{"formula": "KPd2H", "sg": "Fd-3m", "xc": "MACE-MPA-0 (machine-learned potential)", "softest optical mode frequency at q = 0 (negative if unstable) [cm-1]": 61.36}
{"formula": "LiNO₃ (lithium nitrate)", "sg": "No. 155", "xc": "DSH", "theoretical minimum direct energy gap [eV]": 8.029}
{"formula": "La₃Tl₂", "sg": "No. 71", "xc": "HSE06", "theoretical E_gap [eV]": 0.00}
{"formula": "LaGeTaO₆", "sg": "No. 163", "xc": "r2SCAN", "softest optical mode frequency at q = 0 (negative if unstable) [cm-1]": 75.55, "average high-frequency dielectric constant": 4.055, "directionally averaged long-wavelength refractive index": 2.014, "birefringence (ne − no)": -0.122}
{"formula": "Fe₅Ir", "sg": "No. 12", "xc": "PBEsol+SOC", "total magnetic moment per atom [Bohr magnetons per atom]": 2.22}
{"formula": "CdZnSi₂SbP₃", "sg": "No. 1", "case": "pressure: 2 GPa", "xc": "HSE06", "theoretical E_gap [eV]": 1.57}
{"formula": "CsK₃SSe", "sg": "No. 160", "xc": "r2SCAN", "average high-frequency dielectric constant": 3.098, "directionally averaged long-wavelength refractive index": 1.760, "birefringence (ne − no)": -0.008}
{"formula": "SrB2PtO6", "sg": "R-3", "case": "at 6 GPa", "xc": "r2SCAN", "ε(0)": 8.1}
{"formula": "PtAl₃", "sg": "No. 164", "case": "at the lattice parameters of CuAl₃", "xc": "WC", "mean density of states in a window of roughly ±0.2 eV centred on EF [states/eV per atom]": 0.383, "avg. Fermi velocity vF [10⁵ m/s]": 7.807}
{"formula": "Zr3Ti3Ge2P", "sg": "P-62m", "xc": "PBEsol", "atomic volume [Å3/atom]": 17.1}
{"formula": "Li₂BaCaSb₂", "sg": "No. 164", "xc": "PET-OMAD-S+D3(BJ) (machine-learned potential)", "E_form [eV/atom]": -1.02}
{"formula": "1T-NbSe2", "sg": "P-3m1", "case": "at 2 GPa", "xc": "GFN1-xTB (tight binding)", "theoretical E_gap [eV]": 0.00, "measured": "NbSe2 (P63/mmc) at ambient pressure: band gap = 0 eV (a metal, no gap)"}
{"formula": "LuSc2S3", "sg": "P-3m1", "xc": "PBEsol", "elastic constant C33 [GPa]": 151.0, "elastic constant C44 [GPa]": 93.51, "direction-averaged Drude plasma frequency [eV]": 6.463, "ħω_p,ab [eV]": 6.487, "bare c-axis plasma frequency ωp,c [eV]": 6.414, "⟨ρλ⟩ (orientational average) [10⁻¹⁶ Ω m²]": 9.498}
{"formula": "BeCu₂SnTe₄", "sg": "No. 82", "xc": "r2SCAN", "cell length a [angstrom]": 6.022, "c-axis lattice parameter [angstrom]": 11.94, "D_calc [g cm⁻³]": 5.869, "average nearest-neighbor distance [angstrom]": 2.538}
{"formula": "AlSb (aluminum antimonide)", "sg": "No. 216", "case": "uniaxial [111] strain of -3%", "xc": "r2SCAN", "softest optical mode frequency at q = 0 (negative if unstable) [cm-1]": 318.9, "mean phonon thermal conductivity κph at a temperature of 300 K [W/mK]": 57.01, "phonon thermal conductivity perpendicular to the c-axis at room temperature [W/mK]": 57.79, "lattice thermal conductivity in the c direction at room temperature [W/mK]": 55.45, "κl,avg (300 K, no isotope scattering) [W/mK]": 59.38, "measured": "unstrained AlSb (zincblende, F-43m): thermal conductivity = 0.59 W/(cm K), or 59 W/(m K), thermal conductivity = 0.56 W/(cm K) (300 K), thermal conductivity = 0.56 W/(cm K) (polycrystal, 300 K, large grain)"}
{"formula": "TaB₂ (tantalum diboride)", "sg": "No. 166", "xc": "r2SCAN-L", "E_form [eV/atom]": -0.33, "measured": "TaB2 (hexagonal, P6/mmm): formation enthalpy = -0.752 eV/atom"}
{"formula": "YVS₄", "sg": "No. 2", "case": "pressure: 1 GPa", "xc": "r2SCAN+D3(BJ)", "theoretical E_gap [eV]": 1.45}
{"formula": "InGa₃Al₃Sb₇", "sg": "No. 160", "xc": "r2SCAN", "remark": "doubtful: the gap is so narrow that the bands may be inverted", "directionally averaged hole effective mass (harmonic mean) [m₀]": 0.120}
{"formula": "Sn₃S₂Se₄", "sg": "No. 164", "xc": "r2SCAN+D3(BJ)", "E_form [eV/atom]": -0.49}
{"formula": "LuIr", "sg": "No. 194", "xc": "PET-OMat-S (machine-learned potential)", "Hill shear modulus [GPa]": 42.51, "E_VRH [GPa]": 114.0, "elastic constant C11 [GPa]": 154.5, "elastic constant C12 [GPa]": 86.33, "elastic constant C13 [GPa]": 92.08, "elastic constant C33 [GPa]": 252.7}
{"formula": "Sr₂Mn₂OTe₂F₂", "sg": "No. 139", "case": "at the lattice parameters of Sr₂Mn₂OSe₂F₂", "xc": "HSE06", "softest optical mode frequency at q = 0 (negative if unstable) [cm-1]": 78.65}
{"formula": "Cs2SnH6", "sg": "Fm-3m", "xc": "AM05", "directionally averaged hole effective mass (harmonic mean) [m₀]": 1.329}
{"formula": "Ba₂FeAgO₆", "sg": "No. 225", "xc": "PBEsol", "remark": "not the ground state", "polycrystalline longitudinal sound velocity [km/s]": 5.462, "transverse acoustic velocity vT in polycrystalline form [km/s]": 2.956, "Debye temperature derived from elastic moduli [K]": 419.9}
{"formula": "RbK₄AuP₂", "sg": "No. 166", "xc": "r2SCAN", "remark": "doubtful", "directionally averaged hole effective mass (harmonic mean) [m₀]": 1.048}
{"formula": "SrCuSF", "sg": "No. 129", "xc": "PET-MAD-S 1.6 (machine-learned potential)", "E_form [eV/atom]": -2.34}
{"formula": "RbKCa₂As₂", "sg": "No. 99", "xc": "rSCAN", "E_form [eV/atom]": -1.01}
{"formula": "CsNa₂RhCl₆", "sg": "No. 148", "case": "pressure: 6 GPa", "xc": "PBEsol", "softest optical mode frequency at q = 0 (negative if unstable) [cm-1]": 57.26, "average high-frequency dielectric constant": 3.604, "directionally averaged long-wavelength refractive index": 1.899, "birefringence (ne − no)": -0.076}
{"formula": "2H-molybdenum ditelluride", "case": "uniaxial [0001] strain of +1%", "xc": "r2SCAN+rVV10", "softest optical mode frequency at q = 0 (negative if unstable) [cm-1]": 22.20, "mean phonon thermal conductivity κph at a temperature of 300 K [W/mK]": 18.70, "phonon thermal conductivity perpendicular to the c-axis at room temperature [W/mK]": 27.03, "lattice thermal conductivity in the c direction at room temperature [W/mK]": 2.056, "κl,avg (300 K, no isotope scattering) [W/mK]": 20.00, "measured": "unstrained MoTe2 (P63/mmc): thermal conductivity = 19 W/(m K) (single crystal, in the basal plane, 300 K, beam-offset TDTR), thermal conductivity = 2.5 W/(m K) (single crystal, along c, 300 K, TDTR)"}
{"formula": "TiNb₂MoN₄", "sg": "No. 25", "xc": "PET-OMAD-S (machine-learned potential)", "E_form [eV/atom]": -1.27}
{"formula": "ZrNiSb", "sg": "P63mc", "xc": "PBEsol", "E_form [eV/atom]": -0.67}
{"formula": "half-Heusler ZrPdSn", "xc": "PET-MAD-S 1.6 (machine-learned potential)", "atomic volume [Å3/atom]": 21.4, "measured": "volume = 21.05 Å³/atom (diffraction)"}
{"formula": "In5PAs3Sb", "sg": "Imm2", "xc": "PET-OMAD-S (machine-learned potential)", "remark": "without LO-TO splitting", "highest optical phonon frequency at Γ [cm-1]": 291}